First-principles data

| Crystal | Symmetry | experiment | Functional | Result |
|---|---|---|---|---|
| TlTe | Cmcm | TlTe (I4/mcm): volume = 32.37 Å³/atom (diffraction), formation enthalpy = -45 kJ/mol (at 298 K, by electromotive force measurements) | a learned potential, on a structure that the potential relaxed and DFT didn't | volume of the MLFF-optimized structure without DFT optimization 31.34 Å3/atom; MLFF formation energy E$_{form}$ of the MLFF-optimised structure without DFT re-optimisation -0.140 eV per atom; energy relative to competing phases from a machine-learning potential, on a geometry optimized with the potential but not with DFT 87 meV atom⁻¹ |
| CaLu$_{2}$ZrSeS$_{5}$ | P1 | - | r2SCAN+rVV10 | calculated minimum direct band gap 2.29 eV |
| NaPt$_{3}$AgB(0001) surface | P6/mmm | - | r2SCAN | specific surface energy 1.16 J m-2 |
| Sc$_{4}$Zr$_{3}$O$_{12}$ | R$\bar{3}$ | - | HSE06 | enthalpy of formation -3.65 eV per atom |